DFT results

compound; space group; case; theory; remark; result; experiment
ordered In₀.₂Al₀.₈P₀.₂Sb₀.₈; I4̄, no. 82; -; DFT (PBEsol); -; computed lowest direct band-gap energy E_dir 1.312 eV; -
ordered Cd₀.₇₅Zn₀.₂₅S₀.₇₅Te₀.₂₅; P3m1, no. 156; (112̄0) surface plane, 10.3 Å thick film; HISS; -; computed lowest direct band-gap energy E_dir 2.396 eV; -
Cd2Hg2STe3; R3m; (11-20) surface, 6.7 Å film; PBEsol+D3(BJ); -; computed lowest direct band-gap energy E_dir 1.284 eV; -
HgRbF₂Br; P2₁/m, no. 11; (110) surface plane, 3.9 Å thick film; DFT-LDA; -; computed lowest direct band-gap energy E_dir 3.247 eV; -
BiSeBr; P3m1, no. 156; 2D sheet, 2-layer slab; HSE06+D3; -; "computed lowest direct band-gap energy E_dir 2.085 eV; mh* (harmonic average over directions) 1.121 m_0"; BiSeBr (Pnma): smallest direct gap = 1.54 eV (film, room-temperature photoluminescence peak)
Fe₃Ti₂Sb₂; R3m, no. 160; (112̄0) surface plane, 8.3 Å thick film; HSE06 hybrid DFT; -; computed lowest direct band-gap energy E_dir 0.456 eV; -
SrAg2GeS4; I222; (001) surface, 11.4 Å film; DFT-LDA; -; computed lowest direct band-gap energy E_dir 0.919 eV; -
FrHPo; Amm2, no. 38; (010) surface plane, 6.2 Å thick film; HSE06 hybrid DFT; -; computed lowest direct band-gap energy E_dir 0.940 eV; -
AuAgK₂Te₂; P6̄m2, no. 187; (112̄0) surface plane, 4.7 Å thick film; HSE06 hybrid DFT; -; computed lowest direct band-gap energy E_dir 2.461 eV; -
CsBr₃; Pnma, no. 62; -; HISS+SOC; -; computed lowest direct band-gap energy E_dir 3.773 eV; -
TaYN₂O; Pmc2₁, no. 26; (110) surface plane, 9.0 Å thick film; HISS; -; computed lowest direct band-gap energy E_dir 3.272 eV; bulk TaYN2O (alloy, Pnma): band gap = 2.1 eV (diffuse reflectance)
ordered PbS₀.₄Se₀.₂Te₀.₄; Imm2, no. 44; (010) surface plane, 12.4 Å thick film; r2SCAN meta-GGA; -; computed lowest direct band-gap energy E_dir 1.444 eV; -
Si₂CSn; Fmm2, no. 42; (100) surface plane, 16.5 Å thick film; HISS; -; computed lowest direct band-gap energy E_dir 1.503 eV; -
α-cristobalite GeO2; P41212; (100) surface, 12.5 Å film; HSE06 hybrid DFT; -; computed lowest direct band-gap energy E_dir 5.105 eV; bulk GeO2 (rutile, P42/mnm): band gap = 4.68 eV (10 K, optical absorption)
ZrSn2SSe5; Cm; sheet, 2 layers; HSE06+D3; -; computed lowest direct band-gap energy E_dir 1.474 eV; -
Be₂SrPAs; I4mm, no. 107; (100) surface plane, 5.6 Å thick film; HSE03; doubtful: the gap is so narrow that the bands may be crossed or inverted; computed lowest direct band-gap energy E_dir 0.192 eV; -
ScLuY₂O₆; P2₁/c, no. 14; (010) surface plane, 10.9 Å thick film; r2SCAN meta-GGA; -; computed lowest direct band-gap energy E_dir 3.822 eV; -
half-Heusler CdNaAs; -; (110) surface plane, 4.6 Å thick film; r2SCAN meta-GGA; -; computed lowest direct band-gap energy E_dir 0.911 eV; -
CuSn2GaO4; C2/m; (100) surface, 16.9 Å film; HSE06 hybrid DFT; -; computed lowest direct band-gap energy E_dir 2.407 eV; -
ScPoBr; Pmmn, no. 59; -; HSE06+D3; -; computed lowest direct band-gap energy E_dir 1.043 eV; -
CuCaSb; P6₃/mmc, no. 194; (112̄0) surface plane, 8.8 Å thick film; HSE03+SOC; -; computed lowest direct band-gap energy E_dir 1.277 eV; -
Rb₂AsOF₅; I4mm, no. 107; (100) surface plane, 8.9 Å thick film; PBEsol+D3(BJ); -; computed lowest direct band-gap energy E_dir 3.536 eV; -
Ga₄HgP₄Se; R3m, no. 160; -; HSE06 hybrid DFT; -; computed lowest direct band-gap energy E_dir 1.638 eV; -
ordered W₀.₂Mo₀.₈S₀.₈Se₁.₂; Cm, no. 8; 2D sheet, 2-layer slab; HSE12; -; "computed lowest direct band-gap energy E_dir 1.967 eV; mh* (harmonic average over directions) 1.061 m_0"; -